Task: estimate the Boltzmann equation in r2SCAN result for thortveitite (Sc2Si2O7) (C2/m).
Answer: relative coherence contribution to the lattice thermal conductivity at 300 K (BTE, r2SCAN) 4.31 %, ratio of maximum to minimum directional lattice thermal conductivity at 300 K from the Boltzmann transport equation with the r2SCAN functional 1.12, minimum over directions of the r2SCAN lattice thermal conductivity (LTC) at 300 K 9.25 W/m·K, mean relative spectral width of the phonon modes at 300 K from Boltzmann transport theory at the r²SCAN level 1.74 % and BTE-calculated mean phonon thermal conductivity κ_ph at 300 K using the r²SCAN functional 9.66 W/m·K
As measured, it has a thermal conductivity of 9.3 W/(m K) (polycrystal, 295 K, steady-state thermoreflectance).

Task: estimate the r2SCAN+rVV10 result for the (112) surface of V5GeB2 (I4/mcm).
Answer: surface energy 3.54 J/m²

Task: estimate the r2SCAN, from the optical spectrum result for BaGaBi2 (C2/c).
Answer: Drude plasma energy ħω_p 3.18 eV

Task: estimate the DD-r2SCANH with spin-orbit coupling result for BaTeO3 (P21/m).
Answer: theoretical E_gap 4.93 eV
When it is measured, the band gap is 3.7 eV (powder, diffuse reflectance).

Q: What does HSE06 with independent particles give for Ruddlesden-Popper Sr2TiO4?
A: The constringence from HSE06 hybrid-functional bands is 26.0, the HSE06 high-frequency dielectric constant in the independent-particle approximation is 4.02 and the absorption coefficient α at λ = 193 nm from the HSE06 band structure is 45.16 per μm.
In the lab, Sr2TiO4 (I4/mmm) shows an electronic permittivity of 4.5 (powder, infrared reflectivity fit).

Q: What does HSE06 give for La3NS3 (Pnma)?
A: The phonon thermal conductivity in the direction of highest conductivity at 300 K from HSE06 Boltzmann transport calculations is 3.46 W/m·K.

Task: estimate the Boltzmann equation in r2SCAN+rVV10 result for Y5Te4I (I4/m) (temperature: 300) (remark: without scattering by electrons; metallic, and in good metals electrons carry most of the heat; the lattice part leaves out scattering by electrons, so may be too high).
Answer: mean phonon thermal conductivity κ_ph at 300 K calculated using r2SCAN with van der Waals corrections 1.91 W/m·K, κ_lat along the lowest-conductivity axis (T = 300 K, BTE, r²SCAN) 0.88 W/m·K and ratio of maximum to minimum directional lattice thermal conductivity at 300 K from the Boltzmann transport equation with the r2SCAN functional 4.53

Task: estimate the r2SCAN's bands fitted to HSE06's (with spin-orbit coupling) result for CaWO4 (I41/a).
Answer: E_g used (HSE06+SOC) 5.79 eV

Task: estimate the r2SCAN result for the (10-12) face of GaZr3N2 (P63/mmc).
Answer: surface energy 1.73 J/m²

Task: estimate the r2SCAN result for Sc7Cu2Te2 (Imm2) (remark: the magnetic order is undecided).
Answer: magnetic moment 0.18 μ_B/atom

Q: What does r2SCAN+rVV10 give for the (010) face of SiSeS (Ima2)?
A: The surface energy is 0.11 J/m².

Task: estimate the HSE06 result for RbKSbF5 (Cmcm).
Answer: theoretical minimum direct band gap 5.90 eV, theoretical band gap with SOC 5.88 eV, crystal density 3.61 g/cm^3 and decomposition energy (negative if stable) -1 meV atom⁻¹